| Crystal | Symmetry | Method | Remark | Result | observed |
|---|---|---|---|---|---|
| cadmium indium gallium selenide CdInGaSe₄ | I-4, No. 82 | PET-OMAD-S+D3(BJ) (machine-learned potential) | - | Voigt–Reuss–Hill shear modulus 19.55 GPa; modulus of elasticity (Hill average) 50.68 GPa; elastic constant C11 58.15 GPa; elastic constant C12 36.70 GPa; elastic constant C13 33.30 GPa; elastic constant C33 51.46 GPa | - |
| In3AsP2 | Cc | DFT-PBEsol | - | Voigt–Reuss–Hill shear modulus 30.34 GPa; modulus of elasticity (Hill average) 78.41 GPa; ω_max(Γ) of the simulation cell 326.1 cm⁻¹; Poisson's ratio (Hill) 0.292; calculated Vickers hardness (empirical relation) 4.581 GPa; polycrystalline longitudinal sound velocity 4.516 km s⁻¹ | - |
| GaIn₄PAs₄ | Imm2, No. 44 | DFT-PBEsol | doubtful | Voigt–Reuss–Hill shear modulus 29.26 GPa; modulus of elasticity (Hill average) 75.48 GPa; Poisson's ratio (Hill) 0.290; calculated Vickers hardness (empirical relation) 4.419 GPa; polycrystalline longitudinal sound velocity 4.283 km s⁻¹; polycrystalline transverse sound velocity 2.330 km s⁻¹ | - |
| scandium indium aluminum oxide ScInAl₂O₆ | R3, No. 146 | SevenNet-l3i5 (machine-learned potential) | - | Voigt–Reuss–Hill shear modulus 91.96 GPa; modulus of elasticity (Hill average) 234.5 GPa; ω_max(Γ) of the simulation cell 671.1 cm⁻¹; alloy formation enthalpy from the R3c parent compounds InAlO₃ and ScAlO₃ 4.036 meV per atom; Poisson's ratio (Hill) 0.275; polycrystalline longitudinal sound velocity 7.705 km s⁻¹ | - |
| ordered Cd₀.₂Hg₀.₈Te | I-4m2, No. 119 | PBEsol+D3 | doubtful | Voigt–Reuss–Hill shear modulus 11.68 GPa; modulus of elasticity (Hill average) 32.48 GPa; elastic constant C11 68.52 GPa; elastic constant C12 34.45 GPa; elastic constant C13 45.31 GPa; elastic constant C33 58.05 GPa | Cd0.2Hg0.8Te (alloy, F-43m): Young's modulus 48.1 GPa (single crystal, (111) face, Bridgman-grown) |
| indium scandium oxide InScO₃ | R3c, No. 161 | DFT-PBEsol | - | Voigt–Reuss–Hill shear modulus 70.69 GPa; modulus of elasticity (Hill average) 187.0 GPa; elastic constant C11 294.8 GPa; elastic constant C12 154.0 GPa; elastic constant C13 118.7 GPa; elastic constant C33 230.0 GPa | - |
| Fe₃CoNi₂Sn₆ intermetallic | Cmmm, No. 65 | MACE-MPA-0 (machine-learned potential) | - | Voigt–Reuss–Hill shear modulus 56.31 GPa; modulus of elasticity (Hill average) 144.3 GPa; ω_max(Γ) of the simulation cell 225.8 cm⁻¹; alloy formation enthalpy from the P6/mmm parent compounds FeCoSn₂ and FeNiSn₂ 2.628 meV per atom | - |
| CoPt3Cu2 | P3m1 | MACE-MPA-0 (machine-learned potential) | - | Voigt–Reuss–Hill shear modulus 74.48 GPa; modulus of elasticity (Hill average) 199.3 GPa; elastic constant C11 343.6 GPa; elastic constant C12 158.8 GPa; elastic constant C13 131.4 GPa; elastic constant C33 317.9 GPa | - |
| cubic barium metastannate | Pm-3m, No. 221 | optB88-vdW | doubtful | Voigt–Reuss–Hill shear modulus 95.78 GPa; modulus of elasticity (Hill average) 235.2 GPa; elastic constant C11 270.9 GPa; elastic constant C12 80.64 GPa; elastic constant C44 96.23 GPa; Poisson's ratio (Hill) 0.228 | shear modulus 99.9 GPa (cubic, ceramic, 298 K, about 95% dense), Young's modulus 244 GPa (ceramic, 298 K, 95% dense), Poisson's ratio 0.221 (polycrystal, 95% dense, ultrasonic pulse-echo) |
| Ge4TeSe3 | R3m | DFT-r2SCAN | doubtful: it relaxed to a cell whose proportions differ from the given one's by over 8% | Voigt–Reuss–Hill shear modulus 20.40 GPa; modulus of elasticity (Hill average) 50.79 GPa; elastic constant C11 88.38 GPa; elastic constant C12 26.51 GPa; elastic constant C13 25.05 GPa; elastic constant C33 26.77 GPa | - |
| Nb₄CN₃ | Pm-3m, No. 221 | MACE-MPA-0 (machine-learned potential) | - | Voigt–Reuss–Hill shear modulus 82.12 GPa; modulus of elasticity (Hill average) 226.9 GPa; ω_max(Γ) of the simulation cell 448.4 cm⁻¹ | - |
| NaLiSc2F8 | P2/m | SevenNet-0 (machine-learned potential) | - | Voigt–Reuss–Hill shear modulus 15.65 GPa; modulus of elasticity (Hill average) 43.15 GPa; ω_max(Γ) of the simulation cell 495.6 cm⁻¹; Poisson's ratio (Hill) 0.379; polycrystalline longitudinal sound velocity 5.093 km s⁻¹; polycrystalline transverse sound velocity 2.249 km s⁻¹ | - |
| Hg₂CdSTe₂ | P3m1, No. 156 | PET-MAD-S 1.6 (machine-learned potential) | - | Voigt–Reuss–Hill shear modulus 12.10 GPa; modulus of elasticity (Hill average) 33.18 GPa; elastic constant C11 62.43 GPa; elastic constant C12 33.07 GPa; elastic constant C13 31.11 GPa; elastic constant C33 70.88 GPa | - |
| CoAl₂ intermetallic | P-3m1, No. 164 | SevenNet-l3i5 (machine-learned potential) | - | Voigt–Reuss–Hill shear modulus 33.36 GPa; modulus of elasticity (Hill average) 92.95 GPa; elastic constant C11 172.1 GPa; elastic constant C12 112.2 GPa; elastic constant C13 122.3 GPa; elastic constant C33 294.5 GPa | - |
| FeW₃ intermetallic | Fm-3m, No. 225 | MACE-MPA-0 (machine-learned potential) | - | Voigt–Reuss–Hill shear modulus 99.27 GPa; modulus of elasticity (Hill average) 265.8 GPa; ω_max(Γ) of the simulation cell 215.7 cm⁻¹; mixing energy relative to W and Fe in the Im-3m structure 162.2 meV per atom; Poisson's ratio (Hill) 0.339; polycrystalline longitudinal sound velocity 4.925 km s⁻¹ | - |
| Co₂PtPdNi₈ intermetallic | Pm, No. 6 | EAM (force field) | - | Voigt–Reuss–Hill shear modulus 67.08 GPa; modulus of elasticity (Hill average) 179.6 GPa; ω_max(Γ) of the simulation cell 299.5 cm⁻¹; Poisson's ratio (Hill) 0.338; polycrystalline longitudinal sound velocity 5.067 km s⁻¹; polycrystalline transverse sound velocity 2.505 km s⁻¹ | - |
| calcium tungsten molybdenum oxide Ca₂WMoO₈ | I-4, No. 82 | PET-OMat-S (machine-learned potential) | - | Voigt–Reuss–Hill shear modulus 27.93 GPa; modulus of elasticity (Hill average) 74.37 GPa; elastic constant C11 126.3 GPa; elastic constant C12 61.86 GPa; elastic constant C13 44.34 GPa; elastic constant C33 112.5 GPa | - |
| Ge₅Si₇ | P3m1, No. 156 | DFT-PBEsol | - | Voigt–Reuss–Hill shear modulus 56.69 GPa; modulus of elasticity (Hill average) 138.8 GPa; elastic constant C11 169.5 GPa; elastic constant C12 48.46 GPa; elastic constant C13 31.10 GPa | - |
| Ga₃In₃P₅Sb | Pm, No. 6 | PET-OMat-S (machine-learned potential) | - | Voigt–Reuss–Hill shear modulus 33.47 GPa; modulus of elasticity (Hill average) 84.43 GPa; ω_max(Γ) of the simulation cell 325.5 cm⁻¹; Poisson's ratio (Hill) 0.261; calculated Vickers hardness (empirical relation) 5.053 GPa; polycrystalline longitudinal sound velocity 4.750 km s⁻¹ | - |
| AlGaB₃N₅ | R3m, No. 160 | PET-OMat-S (machine-learned potential) | - | Voigt–Reuss–Hill shear modulus 164.2 GPa; modulus of elasticity (Hill average) 405.6 GPa; elastic constant C11 451.3 GPa; elastic constant C12 167.1 GPa; elastic constant C13 91.16 GPa; elastic constant C33 715.2 GPa | - |
| Na2Li4InSb | R-3m | MACE-MPA-0 (machine-learned potential) | - | Voigt–Reuss–Hill shear modulus 17.75 GPa; modulus of elasticity (Hill average) 43.37 GPa; elastic constant C11 51.58 GPa; elastic constant C12 14.90 GPa; elastic constant C13 11.89 GPa; elastic constant C33 53.15 GPa | - |
| MnCo₃Pt₂Ni₂ intermetallic | C2/m, No. 12 | SevenNet-0 (machine-learned potential) | - | Voigt–Reuss–Hill shear modulus 63.85 GPa; modulus of elasticity (Hill average) 171.5 GPa; ω_max(Γ) of the simulation cell 245.6 cm⁻¹; alloy formation enthalpy from the Cmmm parent compounds Co₂PtNi and Mn₂PtNi 14.73 meV per atom | - |
| tantalum vanadium nitride TaVN₂ | P-6, No. 174 | PET-MAD-S 1.6 (machine-learned potential) | - | Voigt–Reuss–Hill shear modulus 193.2 GPa; modulus of elasticity (Hill average) 479.3 GPa; elastic constant C11 558.1 GPa; elastic constant C12 227.5 GPa; elastic constant C13 129.5 GPa; elastic constant C33 684.3 GPa | - |
| α-quartz germanium(IV) oxide | P3₁21, No. 152 | DFT-PBE | - | Voigt–Reuss–Hill shear modulus 25.82 GPa; modulus of elasticity (Hill average) 63.12 GPa; elastic constant C11 58.95 GPa; elastic constant C12 20.56 GPa; elastic constant C13 23.90 GPa; elastic constant C33 94.92 GPa | C11 68.1 GPa (single crystal, Brillouin scattering), C12 25.1 GPa (single crystal, Brillouin scattering), C13 32 GPa (single crystal, Brillouin scattering), C33 118.8 GPa (single crystal, Brillouin scattering); GeO2 (amorphous, vitreous): shear modulus 18.9 GPa (77 K), Young's modulus 45 GPa (77 K) |